Simulation summary

At the B3LYP level, inverse spinel CuFe2O4 (space group Imma) (remark: of the electrons alone, at long wavelengths) shows a refractive index n of 2.47 and a refractive index anisotropy (Δn) of 0.223. At the r²SCAN level, Al2Mo3O12 (space group P21/c) (remark: of the electrons alone, at long wavelengths) shows a refractive index n of 1.75 and a refractive index anisotropy (Δn) of 0.0213. According to r²SCAN, rock-salt SrO (space group Fm-3m) (on the r2SCAN+D4 structure) (remark: of the electrons alone, at long wavelengths) has a refractive index n of 1.88 and a refractive index anisotropy (Δn) of 0.000. In the lab, it shows a refractive index of 1.87 (rock-salt, at 589 nm). According to PBE+D3, phenacite-type Li2MoO4 (remark: of the electrons alone, at long wavelengths) has a refractive index n of 1.70 and a refractive index anisotropy (Δn) of 0.00414. At the revPBE+D3 level, B2 ClCs (remark: of the electrons alone, at long wavelengths) shows a refractive index n of 1.65 and a refractive index anisotropy (Δn) of 0.000. Experimentally, it has a refractive index of 1.642 (8-coordinated Cs, at 589 nm). According to HSEsol, cadmoselite (CdSe) (remark: of the electrons alone, at long wavelengths) has a refractive index n of 2.48 and a refractive index anisotropy (Δn) of 0.0206. Measurements on it find a refractive index of 2.45 and a size of the birefringence of 0.0195 (single crystal, at 2600 nm). At the HSEsol level, orthorhombic CuGeO3 (space group Pmma) (remark: of the electrons alone, at long wavelengths) shows a refractive index n of 1.84 and a refractive index anisotropy (Δn) of 0.170. At the revPBE+D3 level, BaF4Ni (space group Cmc21) (remark: of the electrons alone, at long wavelengths) shows a refractive index n of 1.71 and a refractive index anisotropy (Δn) of 0.185. According to HSE, chalcopyrite GeP2Zn (remark: of the electrons alone, at long wavelengths) has a refractive index n of 3.10 and a refractive index anisotropy (Δn) of 0.0340. In the lab, GeP2Zn (I-42d) shows a refractive index of 3.14 (at 2300 nm) and a size of the birefringence of 0.039 (single crystal, positive uniaxial). According to r2SCAN+D3, delafossite AlCuO2 (space group R-3m) (remark: of the electrons alone, at long wavelengths) has a refractive index n of 2.30 and a refractive index anisotropy (Δn) of 0.367. At the GGA-PBEsol level, KO3V (space group Pbcm) (remark: of the electrons alone, at long wavelengths) shows a refractive index n of 1.83 and a refractive index anisotropy (Δn) of 0.150. When KO3V (Pbcm) is measured, the refractive index is 1.72 (at 589 nm, least principal value) and the size of the birefringence is 0.142. At the HSEsol level, B1 BaSe (remark: of the electrons alone, at long wavelengths) shows a refractive index n of 2.19 and a refractive index anisotropy (Δn) of 0.000. In the lab, it shows a refractive index of 2.268 (cubic, at 589 nm, 298 K). At the PBE+U level, CoGa2O4 (space group Imma) (remark: of the electrons alone, at long wavelengths) shows a refractive index n of 2.16 and a refractive index anisotropy (Δn) of 0.0271. In the lab, CoGa2O4 (spinel, Fd-3m) shows a refractive index of 2.212 (single crystal, at 300 nm, ellipsometry). At the B3LYP level, beta-GaLiO2 (remark: of the electrons alone, at long wavelengths) shows a refractive index n of 1.73 and a refractive index anisotropy (Δn) of 0.0316. Measurements on it find a refractive index of 1.7835 (single crystal, at 470 nm, middle principal value). At the r²SCAN level, AlF6Na3 (space group P21/c) (r2SCAN+rVV10 optimized structure) (remark: of the electrons alone, at long wavelengths) shows a refractive index n of 1.36 and a refractive index anisotropy (Δn) of 0.00146. Measurements on it find a refractive index of 1.35 (at 5000 nm) and a size of the birefringence of 0.001 (cryolite, single crystal, at 589 nm). At the r2SCAN with independent particles and G0W0's gap, at 589 nm level, tetragonal CdP2 (structure relaxed at the r²SCAN level) shows a refractive index n of 3.24 and a refractive index anisotropy (Δn) of 0.0906. As measured, CdP2 (P43212) has a refractive index of 3.281 (single crystal, at 632.8 nm, along c, 293 K). At the revPBE+D3 level, gamma'-Bi2MoO6 (remark: D3 may have made this false; of the electrons alone, at long wavelengths) shows a refractive index n of 2.37 and a refractive index anisotropy (Δn) of 0.0437. According to r²SCAN, chalcostibite CuS2Sb (r2SCAN+rVV10 optimized structure) (remark: of the electrons alone, at long wavelengths) has a refractive index n of 3.51 and a refractive index anisotropy (Δn) of 0.180. At the B3LYP level, trigonal LiNbO3 (remark: of the electrons alone, at long wavelengths) shows a refractive index n of 2.13 and a refractive index anisotropy (Δn) of 0.0671. As measured, it has a refractive index of 2.2 (at 1550 nm) and a size of the birefringence of 0.09 (single crystal, at 589 nm). At the HSE level, zinc blende AlP (structure relaxed at the r²SCAN level) (remark: on the structure from r²SCAN, of the electrons alone, at long wavelengths) shows a refractive index n of 2.69 and a refractive index anisotropy (Δn) of 0.000. In experiments on it, the refractive index is 3 (zincblende, at 500 nm). According to r2SCAN+D3, Be3Al2Si6O18 (space group P6/mcc) (remark: of the electrons alone, at long wavelengths) has a refractive index n of 1.56 and a refractive index anisotropy (Δn) of 0.00166. Measurements on it find a refractive index of 1.58 (beryl, single crystal, natural gem) and a size of the birefringence of 0.006 (beryl, aquamarine and emerald). At the r²SCAN level, B1 CaSe (crystal structure from r2SCAN with D4 dispersion) (remark: of the electrons alone, at long wavelengths) shows a refractive index n of 2.26 and a refractive index anisotropy (Δn) of 0.000. Measurements on it find a refractive index of 2.274 (B1, at 589 nm). At the LDA level, BIBO (B3BiO6) (remark: of the electrons alone, at long wavelengths) shows a refractive index n of 1.93 and a refractive index anisotropy (Δn) of 0.185. As measured, it has a refractive index of 1.7806 (at 589 nm, least principal value). According to HSE, KTaO3 (space group Pm-3m) (remark: of the electrons alone, at long wavelengths) has a refractive index n of 2.13 and a refractive index anisotropy (Δn) of 0.000. Experimentally, KTaO3 (Pm-3m) has a refractive index of 2.24 (cubic perovskite, at 633 nm, 298 K).